Simulation summary

rev-vdW-DF2 predicts that a (001)-oriented PdNiSi2 surface [P2_1/m] (t_film = 5.8 Å) has a calculated band gap of 0.00 eV.
optB88-vdW gives the (110) surface of W4Mo [C2/m] (8.5 Å film) a calculated band gap of 0.00 eV.
r2SCAN predicts that InGaAl2Sb4 [Pm] has a calculated band gap of 0.58 eV.
PBEsol gives a (100)-oriented monoclinic ZrO2 surface [P2_1/c] (t_film = 15.2 Å) a calculated band gap of 3.42 eV. As measured, bulk ZrO2 (P21/c) has a band gap of 5.5 eV.
r2SCAN gives a (11-20)-oriented TaNbC2 surface [P-6m2] (t_film = 9.0 Å) a calculated band gap of 0.00 eV.
r2SCAN+D3(BJ) predicts that the (001) surface of rutile SnO2 [P42/mnm] (9.7 Å film) has a calculated band gap of 1.25 eV. Experiment gives bulk SnO2 (rutile, P42/mnm) a band gap of 3.59 eV (direct forbidden).
HSE06+D3(BJ) predicts that SiGe3O8 [C2] has a calculated band gap of 5.83 eV.
PBEsol+D3(BJ) predicts that a sheet of 4H-SnS2 [P63mc] (3 layers) has a calculated band gap of 1.21 eV. Experiment gives bulk SnS2 (4-layer polytype, P63mc) a band gap of 2.22 eV (optical absorption).